DFT results

1. BaHgSe₂ (Pmc2₁, orthorhombic): r2SCAN meta-GGA formation energy -1.37 eV per atom
2. 3R-zirconium dichloride (R3m, rhombohedral): PBE0 formation energy -1.85 eV per atom; vs lab value: ZrCl2 (phase not stated): formation enthalpy -520 kJ/mol, or -1.8 eV/atom
3. delafossite CuGaO2 (R-3m): BLYP formation energy -1.36 eV per atom
4. Hg3AsS4Br (P63mc): r2SCAN meta-GGA formation energy -0.28 eV per atom
5. LiAlSi2O6 (C2/c): RPBE formation energy -2.59 eV per atom; vs lab value: formation enthalpy -3054 kJ/mol, or -3.165 eV/atom (298.15 K, critical compilation of experimental data)
6. α-bismuth selenide: r2SCANh formation energy -0.42 eV per atom; vs lab value: formation enthalpy -33.9 kcal/mol (298 K, vapour pressure)
7. spinel tin nitride (Fd3̄m, cubic): vdW-DF2 formation energy 0.38 eV per atom
8. fluorite TbO2 (Fm-3m), 4f electrons in the valence: DFT-LDA formation energy -3.50 eV per atom; vs lab value: formation enthalpy -971.5 kJ/mol (298 K)
9. Pb4V2O4(Se2O5)(SeO3)4 (Fdd2): rVV10 formation energy -1.38 eV per atom
10. Na₂MnGe₂Se₆ (I4/mcm, tetragonal): RPBE formation energy -0.58 eV per atom
11. Ba6Al4(B6O13)(B6O14)(BO3)2 (P-1): optB86b-vdW formation energy -2.89 eV per atom
12. ErAu₂ (I4/mmm, tetragonal): RPBE formation energy -0.88 eV per atom